DFT results

AlN (aluminum nitride) (No. 194) / LDA / theoretical lowest direct bandgap: 5.514 eV [measured: AlN (F-43m): smallest direct gap = 5.93 eV (film, spectroscopic ellipsometry)]
Ga2SiTe (No. 122), +2% [001] uniaxial strain / HSE06 / theoretical lowest direct bandgap: 1.628 eV
BCl2KS3Zn2 (No. 155) / DD-RSH-CAM / theoretical lowest direct bandgap: 5.543 eV
H6K2Zr (No. 189) / HSE06 / theoretical lowest direct bandgap: 4.990 eV / orientationally averaged effective hole mass (harmonic average): 2.279 m₀ / shear modulus (VRH average): 24.13 GPa / Young's modulus (Voigt–Reuss–Hill average): 59.76 GPa / elastic stiffness constant C11: 68.19 GPa / elastic stiffness constant C12: 22.87 GPa
zinc-blende CdTe (F-43m), -1.6% uniaxial strain along [110] / HSE06 / theoretical lowest direct bandgap: 1.454 eV / strain-induced change in total energy: 1.195 meV atom⁻¹ / uniaxial stress (tension positive): -0.675 GPa [measured: unstrained CdTe (F-43m): band gap = 1.56 eV (bulk)]
TaIrGe (F-43m) / LDA / theoretical lowest direct bandgap: 1.769 eV
Cd2Zn5Te7 (R3m) / HSE06 / theoretical lowest direct bandgap: 1.789 eV
F6NaRb2Tl (No. 148) / TM / theoretical lowest direct bandgap: 3.849 eV
BrF2Rb (No. 194), -2% biaxial strain parallel to (0001) / HSE06 / theoretical lowest direct bandgap: 4.526 eV / strain-induced change in total energy: 1.259 meV atom⁻¹ / average in-plane stress (σ_xx + σ_yy)/2 (tensile > 0): -0.370 GPa
RbRhS2 (R3m) / rev-vdW-DF2 / theoretical lowest direct bandgap: 1.165 eV
NSSb (No. 14) / CAM-B3LYP / theoretical lowest direct bandgap: 4.376 eV
As2In2KORb (No. 8), shear strain of +1.5% between the [010] and [100] directions / HSE06 / theoretical lowest direct bandgap: 1.460 eV / strain-induced change in total energy: 0.368 meV atom⁻¹ / shear stress: 0.289 GPa
ZnHg3S3Te (Pmn21) / HSEsol / theoretical lowest direct bandgap: 0.780 eV / orientationally averaged effective hole mass (harmonic average): 0.209 m₀
InGa4P2As3 (R3m), +2.4% biaxial strain in the (0001) plane, other dimensions held / TASK / theoretical lowest direct bandgap: 1.230 eV
AlNbO4 (aluminum niobate) (No. 65), +1% biaxial strain parallel to (100) / HSE06 / theoretical lowest direct bandgap: 3.110 eV / strain-induced change in total energy: 3.558 meV atom⁻¹ / average in-plane stress (σ_xx + σ_yy)/2 (tensile > 0): 5.920 GPa
4H-silicon carbide (No. 186), -0.5% biaxial strain parallel to (10-10) / HSE03 / theoretical lowest direct bandgap: 4.158 eV [measured: unstrained SiC (3C, F-43m): smallest direct gap = 6.0 eV (298 K)]
beta′-molybdenum trioxide, +1% biaxial strain parallel to (001) / LDA / theoretical lowest direct bandgap: 1.119 eV [measured: MoO3 (orthorhombic alpha-MoO3, Pnma): smallest direct gap = 3.2 eV (nanostructure, diffuse reflectance spectroscopy)]
Ag2Ga2GeO6 (No. 12), at a pressure of 6 GPa / HSE06 / theoretical lowest direct bandgap: 2.631 eV
HgMg4S2Te3 (R3m) / r2SCAN+rVV10 / theoretical lowest direct bandgap: 0.844 eV
LaLuO6Y2 (No. 6) / HSE06 / theoretical lowest direct bandgap: 5.520 eV
AlInSe3 (No. 161) / B3LYP / theoretical lowest direct bandgap: 1.392 eV
CaI4Sr (No. 10) / rVV10 / theoretical lowest direct bandgap: 3.247 eV
HfPtSe6Zr (No. 156), +1% biaxial strain parallel to (0001) / optPBE-vdW / theoretical lowest direct bandgap: 0.831 eV
MgS2Se2Zn3 (No. 160), +1% [0001] uniaxial strain / GW (G0W0@r2SCAN) / theoretical lowest direct bandgap: 2.872 eV